formula & symmetry & case & theory & remark & result & experimental value \\
\hline
Zr$_2$TaSnSe$_8$ & Pm, No. 6 & free-standing 2D crystal, thickness 1 layer & r²SCAN+D3(BJ)-ATM & - & E$_{vac}$ − E$_F$ 5.45 eV & - \\
In2GaP3 & P21 & Al substituting for Ga, 1 in 4 & PET-MAD-S 1.6 (machine-learned potential) & - & substitution energy E$_{sub}$ -0.47 eV & - \\
Ga$_4$AlBN$_4$BiSb & Cm, No. 8 & - & HISS & doubtful: it includes the strain energy of another functional's geometry & ΔH$_{mix}$ relative to Ga$_4$AlBN$_4$Sb$_2$ (Cm) and Ga$_4$AlBN$_4$Bi$_2$ (Cm) 43.62 meV/atom & - \\
Mo$_3$VTe$_8$ & P$\bar{6}$m2, No. 187 & - & r²SCAN+rVV10 & - & a 3.556 Å; lattice constant c 28.25 Å & - \\
Al5As3Sb2 & R3m & - & r2SCAN & - & a 4.154 Å; lattice constant c 51.02 Å & - \\
WRh5 & P-62m & neutral W vacancy, 36-atom cell & r2SCAN & - & DOS near E$_F$ (about ±0.4 eV) 1.096 states/eV per atom & - \\
(110)-oriented NiAgAl$_2$ surface & P4/mmm, No. 123 & 8.2 Å slab & HSE06 & doubtful: it includes the strain energy of another functional's geometry & surface formation energy 1.31 J/m2 & - \\
In$_5$AlAs$_6$ & C2, No. 5 & gallium-on-aluminum substitution (GaAl), 1 of 4 replaced & r2SCAN & - & substitution energy E$_{sub}$ 0.40 eV & - \\
ordered CdS$_{0.5}$Se$_{0.5}$ & Pmm2, No. 25 & neutral selenium vacancy (VSe) (site 1 of 3), 32-atom supercell, elemental reference states & HSE06 & doubtful: it includes the strain energy of another functional's geometry & defect formation energy 2.96 eV & - \\
ZrNi2Si2 & I4/mmm & (100) surface, 5.6 Å film & r²SCAN+rVV10 & - & DOS near E$_F$ (about ±0.2 eV) 0.729 states/eV per atom & - \\
(110)-oriented Pt$_3$AuZn$_4$ surface & P4/mmm, No. 123 & 6.0 Å slab & HISS & doubtful: it includes the strain energy of another functional's geometry & surface formation energy 1.58 J/m2 & - \\
infinite-layer SrCuO$_2$ & - & molybdenum-on-strontium substitution (MoSr), 1 of 8 replaced & MGGAC & - & DOS near E$_F$ (about ±0.4 eV) 0.155 states/eV per atom; spin polarisation in the vicinity of the Fermi level 0.10 %; maximum site-projected spin moment 1.738 μB & - \\
SrI2 & Pbca & (010) surface, 7.6 Å film & PBEsol & - & surface formation energy 0.13 J/m2 & - \\
WSi & P4/nmm & (101) surface, 11.0 Å film & HSE06 & - & calculated energy gap 0.00 eV & - \\
Ti3Ir2Zn3 & P-62m & - & MACE-MPA-0 (machine-learned potential) & - & shear modulus (VRH average) 43.54 GPa; Hill Young's modulus E$_H$ 115.8 GPa; elastic stiffness c11 160.8 GPa; elastic stiffness c12 93.08 GPa; elastic stiffness c13 83.14 GPa; elastic stiffness c33 182.7 GPa & - \\
ordered Ta$_{0.1875}$Nb$_{0.8125}$ & Amm2, No. 38 & scandium-on-tantalum substitution (ScTa) (next to 6 Nb and 2 Ta), 1 of 6 replaced & HSE06 & - & substitution energy E$_{sub}$ 0.75 eV & - \\
layered perovskite potassium tetrafluorozincate & - & - & HSE06 & - & a 4.087 Å; lattice constant c 13.14 Å; ρ$_{calc}$ 3.321 g/cm3; avg. NN distance r$_{NN}$ 2.204 Å; shortest nearest-neighbor distance 2.025 Å & a = 4.058, c = 13.109 Å (diffraction) \\
BaIr$_2$Sn$_2$ & I4/mmm, No. 139 & - & TM & - & DOS near E$_F$ (about ±0.2 eV) 0.355 states/eV per atom & - \\
Zn$_4$Ge$_4$SiAs$_7$ & C2, No. 5 & large pair separation & r2SCAN & - & a 11.26 Å; unit-cell parameter b 11.35 Å; lattice constant c 12.49 Å; minimum Si–Si separation 6.856 Å & - \\
CrNi5 & P4/mmm & - & PBEsol+DMFT & - & highest long-lived on-site d-electron moment in the paramagnetic (PM) phase 0.461 μB; maximum equal-time d-shell moment 2.087 μB; m*/m$_{band}$ 1.928 & - \\
HfZr$_4$C$_4$ & I4/m, No. 87 & - & PET-MAD-S 1.6 (machine-learned potential) & - & heat of formation -1.00 eV per atom & - \\
Ru2NiAgAl6 & Amm2 & - & PBEsol & - & DOS near E$_F$ (about ±0.4 eV) 0.215 states/eV per atom & - \\
Rb$_2$TiF$_5$ & P4/mmm, No. 123 & oxygen-on-fluorine substitution (OF) (2-fold site), 1 of 20 replaced & PBEsol & - & substitution energy E$_{sub}$ -0.70 eV & - \\
hexagonal perovskite Ba$_5$Nb$_4$O$_{15}$ & - & gallium-on-niobium substitution (GaNb) (3-fold site), 1 of 4 replaced & MACE-MPA-0 (machine-learned potential) & - & substitution energy E$_{sub}$ 6.86 eV & - \\
Rh$_2$PtIn & I4/mmm, No. 139 & neutral indium antisite on the platinum site (InPt), 32-site supercell & r2SCAN & - & DOS near E$_F$ (about ±0.4 eV) 0.921 states/eV per atom & - \\
H$_6$SeSBr$_2$ & R3m, No. 160 & - & LDA & doubtful: it relaxed to a cell whose proportions differ from the given one's by over 8% & elastic stiffness c33 19.05 GPa; elastic stiffness c44 12.66 GPa; max. Γ phonon freq. (computed cell) 2074 cm⁻¹; ΔH$_{mix}$ relative to H$_3$SBr (R3m) and H$_3$SeBr (R3m) 0.872 meV/atom; polycrystalline Poisson's ratio ν (Hill average) 0.299 & - \\
Mg2SeI2 & R-3m & sheet, 3 layers & HSE12 & - & VBM depth below vacuum 6.94 eV & - \\
Sc$_3$Ga & P6$_3$/mmc, No. 194 & - & PBEsol & - & heat of formation -0.36 eV per atom & - \\
lanthanum yttrium oxide & R$\bar{3}$, No. 148 & - & WC & - & heat of formation -3.60 eV per atom & - \\
SiN2 & Pa-3 & - & HSE06 & - & calculated largest energy gap near the Fermi level 6.889 eV; calculated HOMO-LUMO energy gap ΔE$_{HL}$ 6.889 eV & - \\
monoclinic aluminium niobate & C2/m, No. 12 & tin-on-niobium substitution (SnNb), 25% Sn doping & PBEsol & - & total spin moment m$_s$ of the cell 1 μB; maximum site-projected spin moment 0.489 μB & - \\
Sr$_4$HfTi$_3$O$_{11}$ & Pm, No. 6 & - & HSE06 & doubtful: it includes the strain energy of another functional's geometry & heat of formation -3.17 eV per atom & - \\